* Hg5CdSe3Te3 in P3m1, trigonal: PET-OMAD-S (machine-learned potential) single-crystal elastic constant C44 10.63 GPa, ν (Hill average) 0.371, polycrystalline longitudinal sound velocity 2.838 km s⁻¹, shear sound speed (polycrystalline) 1.287 km s⁻¹, Debye temperature from elastic constants 136.6 K
* tetragonal silver indium diselenide: DFT (PBEsol) lowest optical phonon frequency at Γ (imaginary shown as negative) 26.07 cm^-1
* GaZn2AgSr in Imm2, orthorhombic, on the lattice of SrMgZn2Ga: DFT (r2SCAN) resistivity ρ at 300 K 26.0 μΩ-cm
* SnSiGe2 in P3m1, trigonal, +4.5% uniaxial strain along [1-100], other dimensions held: DFT (PBEsol) (remark: doubtful: differences from other cells or methods may come from unequal k-meshes, smearings or other settings; without LO-TO splitting) highest-frequency Γ mode without LO–TO splitting 364 cm^-1
* BSi2Bi in I-42d, tetragonal: hybrid DFT (HSE06) density of electronic states g(E) within roughly 0.2 eV on either side of the Fermi level 0.072 states/eV per atom
* Zr3S2Se4 in R3, rhombohedral, +1% uniaxial strain along [0001]: rVV10 calculated bandgap 0.50 eV
* LuDyO4 in Cm: SevenNet-0 (machine-learned potential) (remark: doubtful: it relaxed to a cell whose proportions differ from the given one's by over 8%) lowest optical phonon frequency at Γ (imaginary shown as negative) 87.87 cm^-1
* BiGaO3 in Cm, +2% biaxial strain in the (001) plane, other dimensions held: DFT (PBEsol) strain energy 8.366 meV per atom, avg. in-plane stress (+ = tension) 5.156 GPa
* TiHfZnMgN4 in P2/m, monoclinic: DFT-LDA maximum zone-centre vibrational frequency of the computational cell 705.9 cm^-1
* Ir2Nb3Ti3 in R32, rhombohedral: PBEsol+DMFT largest local d moment surviving at long times in the paramagnet 0.110 μB, largest unscreened (instantaneous) d-shell local moment 1.736 μB, quasiparticle mass enhancement factor m*/mb 1.111
* Ni2Sc2GeSi in P-6m2, hexagonal: HISS (remark: doubtful) density of electronic states g(E) within roughly 0.2 eV on either side of the Fermi level 0.383 states/eV per atom
* Pb5STe4 in R3m: PBEsol+U me* 0.39 m₀
* germanium(IV) sulfide in Pa-3, cubic: MACE-MPA-0 (machine-learned potential) (remark: doubtful: it includes the strain energy of another functional's geometry) ΔHf 0.12 eV/atom; vs experimental value: GeS2 (phase not stated): formation enthalpy = -125.4 kJ/mol (298 K)
* strontium metavanadate in C2/m, monoclinic, +0.8% biaxial strain in the (010) plane: DFT (PBEsol) strain energy 0.564 meV per atom, avg. in-plane stress (+ = tension) 0.837 GPa
* Ta4V4AlSn3 in P2/m: MACE-MPA-0 (machine-learned potential) modulus of rigidity (Hill average) 79.64 GPa, E_VRH 201.6 GPa, maximum zone-centre vibrational frequency of the computational cell 426.3 cm^-1, formation energy referenced to the Imma phases of TaVSn and TaVAl -26.49 meV per atom, ν (Hill average) 0.266, polycrystalline longitudinal sound velocity 4.924 km s⁻¹
* Al3PtRu2 in Cmmm, orthorhombic, at 1.5 GPa: hybrid DFT (HSE06) density of electronic states g(E) within roughly 0.2 eV on either side of the Fermi level 0.153 states/eV per atom
* polar orthorhombic zirconium oxide: vdW-DF3-opt2 mean atomic volume 11.4 Å³/atom; vs experimental value: volume = 11.28 Å³/atom (diffraction)
* Co2PtPdSi2 in P4mm, +1.5% uniaxial strain along [110]: DFT (PBEsol) density of electronic states g(E) within roughly 0.2 eV on either side of the Fermi level 0.771 states/eV per atom, strain energy 2.122 meV per atom, stress along the uniaxial loading direction (positive for tension) 3.465 GPa
* Mo2VN3 in Amm2: DFT (PBEsol) mean atomic volume 9.4 Å³/atom
* Zn4BeMgSe2Te4 in Cm, monoclinic: PET-OMAD-S+D3(BJ) (machine-learned potential) ΔHf -0.48 eV/atom
* SnCaTe2 in R-3m, rhombohedral: rSCAN (remark: doubtful: it includes the strain energy of another functional's geometry) ΔHf -1.03 eV/atom
* Ga3In2P4Sb in R3m, rhombohedral, +1.6% biaxial strain in the (0001) plane: DFT (r2SCAN) lowest optical phonon frequency at Γ (imaginary shown as negative) 40.02 cm^-1
* Ti2N2Se in P-3m1, on the lattice of Hf2N2Se: TASK density of electronic states g(E) within roughly 0.2 eV on either side of the Fermi level 0.165 states/eV per atom
* CdHgZn6S8 in P3m1: Stillinger-Weber (force field) modulus of rigidity (Hill average) 28.73 GPa, E_VRH 77.21 GPa, single-crystal elastic constant C11 124.5 GPa, single-crystal elastic constant C12 60.72 GPa, single-crystal elastic constant C13 60.69 GPa, single-crystal elastic constant C33 127.0 GPa
* MgSr5 in P-6m2, hexagonal: MS1 mean atomic volume 52.5 Å³/atom
* Cu2GeS2Se in Imm2, orthorhombic: hybrid DFT (HSE06) modulus of rigidity (Hill average) 32.42 GPa, E_VRH 84.16 GPa, ν (Hill average) 0.298, polycrystalline longitudinal sound velocity 4.837 km s⁻¹, shear sound speed (polycrystalline) 2.595 km s⁻¹, Debye temperature from elastic constants 319.4 K
* PdZr2Hf in P4/mmm, tetragonal: hybrid DFT (HSE06) bulk modulus B 121 GPa
* LuAlO3 in P21/m: hybrid DFT (HSE06) calculated bandgap 5.90 eV
* tetragonal perovskite potassium niobium oxide, -1.5% uniaxial strain along [001]: rSCAN strain energy 1.109 meV per atom, stress along the uniaxial loading direction (positive for tension) -1.716 GPa
* NbLi2AsO6 in R-3, rhombohedral: r²SCANh mean atomic volume 9.4 Å³/atom
* Zr3Mg2 in R-3m: EAM (force field) lowest optical phonon frequency at Γ (imaginary shown as negative) 130.7 cm^-1
* W4S3Se5 in P3m1, trigonal: r²SCAN+D3(BJ) mean atomic volume 19.5 Å³/atom